Compound; Symmetry; Case; Functional; Calculated band gap [eV]; experiment
rhombohedral sodium azide; -; -; HSE; 5.33; -
RbClF; I4/mmm; -; BLYP; 2.71; -
gamma′-gallium selenide; -; (0001)-plane biaxial strain: -4.5%; HSEsol; 2.32; unstrained GaSe (layered): band gap 2.05 eV
Na3PS4; Pmn21; -; HSEsol; 3.91; Na3PS4 (P-421c): band gap 4.05 eV (powder, UV-vis diffuse reflectance)
HfSiO4 (hafnium silicate); I41/a; in the TiSiO4 lattice; AM05; 5.19; unstrained HfSiO4 (amorphous): band gap 6.0 eV
MgZn5Se6; P3m1; -; HSE; 2.51; -
ZrRuNiZn; Pmmm; -; HSE; 0.00; -
SrCaBi2O6; R3; -2.25% biaxial (10-10) strain at constant perpendicular cell length; HLE16; 2.25; -
SiSb2Se4; R-3m; -; HSE; 0.35; -
NaGaSiO4; I-4; -; revTPSS; 4.35; -
Ga4As2BiP; I-4; (110)-plane biaxial strain: +0.8%; r²SCAN; 0.22; -
H2Cd2O3; P-3m1; -; DD-RSH-CAM; 3.57; -